Computed values

* orpiment (As2S3) in P21/c: DFT (PBE) (remark: it relaxed far from the starting structure) computed band gap 2.03 eV; vs observed: band gap 2.5 eV (monoclinic)
* Cs$_2$Hg$_3$S$_4$ in #72: HSE06 hybrid DFT formation energy -0.69 eV/atom
* HgCr2Se4 in Fd-3m: PBE0 formation energy -0.74 eV/atom
* Ag$_2$GeS$_3$ in #36: vdW-DF2 volume 25.4 Å³/atom; vs observed: volume 22.06 Å³/atom (diffraction)
* L12 Pd$_3$Sn: DFT-LDA lattice constant a 3.938 Å; vs observed: a = 3.978 Å (296 K, powder XRD)
* fluorite europium difluoride: optB88-vdW TO phonon at Γ 177 cm⁻¹; vs observed: zone-centre TO phonon 194 cm⁻¹ (fluorite, 298 K)
* Mn5Si3-type pentatitanium trisilicide: DFT (PBE) net magnetic moment 0.00 μB/atom
* LiBa$_4$Ta$_3$O$_{12}$ in #186: revPBE+D3 formation energy -2.96 eV/atom
* CoSn-type RhPb: OFR2 formation energy -0.10 eV/atom; vs observed: formation enthalpy -33 kJ/mol (high-temperature direct synthesis calorimetry)
* matlockite-type lead bromofluoride: HSE06+D3, on the crystal relaxed again in that, Reuss's bound, as under hydrostatic pressure (remark: relaxed again to a c axis 7% shorter than its ground state's) bulk modulus 49 GPa
* sodium peroxide in #189, geometry: r2SCAN: diffusion Monte Carlo cohesive energy 3.10 eV per atom
* monoclinic CuF2 in P21/c, on the r2SCAN structure: RPA cohesive energy 3.32 eV per atom; vs observed: cohesive energy 3.55 eV per atom (heats of formation)